rock-salt InN (Fm-3m, no. 225) was studied in PBEsol, where its lattice parameter a equals 4.641 Å, its volumetric mass density equals 8.561 g/cc, its average nearest-neighbor distance equals 2.320 Å, its distance from nitrogen to the closest atom in its first coordination shell equals 2.320 Å and its distance from nitrogen to the furthest atom in its first coordination sphere equals 2.320 Å. Experimentally, InN (wurtzite, P63mc) has a density of 6.78 g/cm³.
Within r2SCAN, BaSrNb2O6 (P4/mmm, no. 123) (at 5 GPa) is found to have a lattice parameter a of 4.035 Å, a length of lattice vector c of 8.066 Å, a volumetric mass density of 6.408 g/cc, an average nearest-neighbor distance of 2.175 Å, a distance from niobium to the closest atom in its first coordination shell of 1.989 Å and a distance from niobium to the furthest atom in its first coordination sphere of 2.044 Å.
ZrMoN2 (P-6m2, no. 187) was studied in PBEsol, where its lattice parameter a equals 2.937 Å, its length of lattice vector c equals 5.822 Å, its volumetric mass density equals 8.218 g/cc, its average nearest-neighbor distance equals 2.190 Å, its distance from molybdenum to the closest atom in its first coordination shell equals 2.143 Å and its distance from molybdenum to the furthest atom in its first coordination sphere equals 2.143 Å.
Zn2GaAl3O8 (Cm, no. 8) was studied in PBE, where its lattice parameter a equals 17.35 Å, its b-axis lattice constant equals 3.118 Å, its length of lattice vector c equals 5.401 Å, its volumetric mass density equals 4.678 g/cc, its average nearest-neighbor distance equals 1.923 Å and its lattice angle β of the conventional cell equals 95.95 deg.
MnB2 (P6/mmm) (at 20 GPa) was studied in PBEsol, where its lattice parameter a equals 2.938 Å, its length of lattice vector c equals 2.781 Å, its volumetric mass density equals 6.115 g/cc, its average nearest-neighbor distance equals 1.862 Å, its distance from boron to the closest atom in its first coordination shell equals 1.696 Å and its distance from boron to the furthest atom in its first coordination sphere equals 1.696 Å. When MnB2 (P6/mmm) at ambient pressure is measured, a = 3.006, c = 3.038 Å (powder, 300 K, X-ray diffraction) and the density is 5.3 g/cm³.
NaLiIr2O4 (P2/m) (-2.4% biaxial strain in the (010) plane) was studied in PBE, where its lattice parameter a equals 5.067 Å, its b-axis lattice constant equals 3.267 Å, its length of lattice vector c equals 5.453 Å, its volumetric mass density equals 9.431 g/cc, its average nearest-neighbor distance equals 2.125 Å and its distance from iridium to the closest atom in its first coordination shell equals 2.061 Å.
MgSnAs2 (R3m) (-1.5% uniaxial strain along [11-20]) was studied in PBEsol, where its lattice parameter a equals 4.298 Å, its length of lattice vector c equals 20.83 Å, its volumetric mass density equals 4.430 g/cc, its average nearest-neighbor distance equals 2.576 Å, its distance from magnesium to the closest atom in its first coordination shell equals 2.529 Å and its distance from magnesium to the furthest atom in its first coordination sphere equals 2.716 Å.
Pt3Se4S2 (R3, no. 146) (-2% biaxial strain in the (0001) plane) was studied in PBE+D3(BJ), where its lattice parameter a equals 6.292 Å, its length of lattice vector c equals 14.83 Å, its volumetric mass density equals 9.458 g/cc, its average nearest-neighbor distance equals 2.448 Å, its distance from platinum to the closest atom in its first coordination shell equals 2.409 Å and its distance from platinum to the furthest atom in its first coordination sphere equals 2.512 Å.
Within PBE+U, AgAu2VO4 (C2/c) is found to have a lattice parameter a of 11.30 Å, a b-axis lattice constant of 5.392 Å, a length of lattice vector c of 10.58 Å and a lattice angle β of the conventional cell of 122.0 deg.
Within rev-vdW-DF2, SnMoO5 (P21/m, no. 11) (-0.8% biaxial strain in the (001) plane) is found to have a lattice parameter a of 6.481 Å, a b-axis lattice constant of 3.850 Å, a length of lattice vector c of 7.048 Å, a volumetric mass density of 5.566 g/cc, an average nearest-neighbor distance of 1.874 Å and a distance from molybdenum to the closest atom in its first coordination shell of 1.689 Å.
Within PBE+U, Sr3CaMn2O8 (P4mm, no. 99) is found to have a lattice parameter a of 3.815 Å and a length of lattice vector c of 12.45 Å.
Ni3Sn2Sb2 (Cm, no. 8) (-1% biaxial strain in the (001) plane) was studied in LDA, where its lattice parameter a equals 11.92 Å, its b-axis lattice constant equals 3.952 Å, its length of lattice vector c equals 5.257 Å, its volumetric mass density equals 9.065 g/cc, its average nearest-neighbor distance equals 2.533 Å and its distance from tin to the closest atom in its first coordination shell equals 2.483 Å.
TiTaMo2 (Fm-3m, no. 225) was studied in PBE, where its lattice parameter a equals 6.401 Å, its volumetric mass density equals 10.65 g/cc and its average nearest-neighbor distance equals 2.772 Å.
RuRh2Co2 (I4/mmm) was studied in PBEsol, where its lattice parameter a equals 2.635 Å, its length of lattice vector c equals 17.76 Å, its volumetric mass density equals 11.44 g/cc and its average nearest-neighbor distance equals 2.526 Å.
In3GaTeSe3 (P3m1, no. 156) (-1.2% biaxial strain in the (0001) plane) was studied in PBE+D3(BJ), where its lattice parameter a equals 3.981 Å, its length of lattice vector c equals 33.70 Å, its volumetric mass density equals 5.593 g/cc, its average nearest-neighbor distance equals 2.642 Å, its distance from tellurium to the closest atom in its first coordination shell equals 2.783 Å and its distance from tellurium to the furthest atom in its first coordination sphere equals 2.785 Å.
Within PBE, Zr3NbTi4Si8 (Pmm2, no. 25) is found to have a lattice parameter a of 3.739 Å, a b-axis lattice constant of 7.641 Å, a length of lattice vector c of 9.010 Å, a volumetric mass density of 5.050 g/cc, an average nearest-neighbor distance of 2.644 Å and a distance from titanium to the closest atom in its first coordination shell of 2.592 Å.